First-principles data

Crystal & Space group & experimental value & Theory & Remark & Formation enthalpy [eV per atom] \\
\hline
Fr2Rb2Ag4Te3Se & Cm & - & DFT-PBEsol & - & -0.60 \\
Mn3WV8 & P-4m2 & - & SevenNet-0 (machine-learned potential) & - & 0.09 \\
monoclinic HfCs$_2$Cl$_4$Br$_2$ & C2/m & - & SCAN & doubtful: it includes the strain energy of another functional's geometry & -2.22 \\
trigonal AlFe$_2$Si$_2$ & P$\bar{3}$m1 & - & RPA@r2SCAN & - & -0.17 \\
YScSeS & Cm & - & r2SCAN+rVV10 & - & -2.13 \\
Au5Li & P4/mmm & - & MACE-MPA-0 (machine-learned potential) & - & -0.17 \\
tetragonal InNi$_6$Ta & P4/mmm & - & BEEF-vdW & - & -0.25 \\
tetragonal Cu$_2$BeGeTe$_4$ & I$\bar{4}$ & - & r2SCAN+D3(BJ) & - & -0.18 \\
TaTiN & P31m & - & rSCAN & doubtful: it includes the strain energy of another functional's geometry & -1.28 \\
triclinic TiHf$_2$Se$_3$S$_3$ & P1 & - & PET-MAD-S 1.6 (machine-learned potential) & doubtful: it includes the strain energy of another functional's geometry & -1.59 \\
CsRbLi4Bi2 & Pmm2 & - & DFT-PBEsol & - & -0.51 \\
orthorhombic Sb$_2$GeO$_5$ & Cmc2$_1$ & - & WC & doubtful: it includes the strain energy of another functional's geometry & -1.42 \\
CuAgCdSiSe2Te2 & P1 & - & DFT (LDA) & - & -0.21 \\
defect chalcopyrite In$_2$CdTe$_4$ & I$\bar{4}$ & - & DFT-PBEsol & - & -0.32 \\
KSnH & P21/m & - & DFT-r2SCAN & - & -0.27 \\
monoclinic Nb$_3$TaB$_3$C & Cm & - & N12 & - & -0.72 \\
monoclinic LiLuCaS$_3$ & C2/m & - & PET-MAD-S 1.6 (machine-learned potential) & - & -2.20 \\
monoclinic Na$_2$LiSbSeS$_3$ & Cm & - & DFT-PBEsol & - & -0.76 \\
orthorhombic PtCuMoTa & Pmmm & - & WC & - & -0.20 \\
monoclinic VNbSc$_2$O$_7$ & Cm & - & vdW-DF-cx & doubtful: it includes the strain energy of another functional's geometry & -3.13 \\
tetragonal Ga$_2$AgSbSe$_2$ & I$\bar{4}$m2 & - & DFT-HSE06 & doubtful: it includes the strain energy of another functional's geometry & -0.41 \\
tetragonal Al$_3$NiAg$_2$ & P4/mmm & - & DFT-PBEsol & - & -0.26 \\
tetragonal ZnAg$_2$Pt$_2$ & I4/mmm & - & DFT (LDA) & - & -0.23 \\
CaGa3Al4 & P4/mmm & - & DFT-PBEsol & - & -0.17 \\
monoclinic In$_2$Cu$_2$S$_3$Te & C2 & - & DFT-r2SCAN & - & -0.56 \\
Ni3Sn & P63/mmc & formation enthalpy -99.6 kJ/mol, or -0.258 eV/atom (LT, 298 K, nominal composition Ni0.74Sn0.26, tin solution calorimetry) & DFT-HSE06 & - & -0.16 \\
rhombohedral Al$_4$NP$_3$ & R3m & - & DFT-r2SCAN & - & -0.70 \\
tetragonal ScB$_4$N$_5$ & I$\bar{4}$m2 & - & DFT-r2SCAN & - & -1.00 \\
tetragonal HgMgSi$_2$P$_4$ & I$\bar{4}$ & - & WC & - & -0.29 \\
orthorhombic TaTi$_5$ & Cmmm & - & DFT-r2SCAN & doubtful: it includes the strain energy of another functional's geometry & 0.14 \\
PdSn2 & Fm-3m & PdSn2 (I41/acd): formation enthalpy -150 kJ/mol (at 300 K, by direct drop calorimetry) & PET-OMAD-S (machine-learned potential) & - & -0.44 \\
orthorhombic ZnIrPt$_2$ & Cmmm & - & vdW-DF2 & - & -0.20 \\